Simulation summary

In experiments on WNiO4 (P2/c), a = 4.599, b = 5.661, c = 4.907 Å (powder, on the paper's own axes). We ran DFT-r2SCAN on wolframite WNiO$_4$ and found that its cell parameter a is 4.586 Å, its cell length b is 5.663 Å, its unit-cell edge length c is 4.919 Å, its theoretical density is 7.967 g/cm^3, its mean NN distance is 1.883 Å and its interaxial angle β in the conventional cell is 90.06 °.
Measurements on TiB2 (P6/mmm) find a volume of 8.55 Å³/atom (diffraction). When AlB2-type TiB2 in P6/mmm is calculated with DFT-PBE, the volume is 8.6 Å³ per atom.
When trigonal In$_5$BN$_4$P$_2$ in P3m1, No. 156 (-2% biaxial strain in the (0001) plane) is calculated with SevenNet-0+D3(BJ) (machine-learned potential), the volume is 16.2 Å³ per atom.
In experiments on ZrC (Fm-3m), the density is 6730 kg/m³. When hexagonal ZrC in P6$_3$/mmc, No. 194 is calculated with DFT-r2SCAN, the cell parameter a is 3.366 Å, the unit-cell edge length c is 5.316 Å, the theoretical density is 6.573 g/cm^3, the mean NN distance is 2.354 Å, the minimum first-shell coordination distance d$_{min}$ of Zr is 2.354 Å and the d$_{max}$ from Zr to its first coordination shell is 2.354 Å.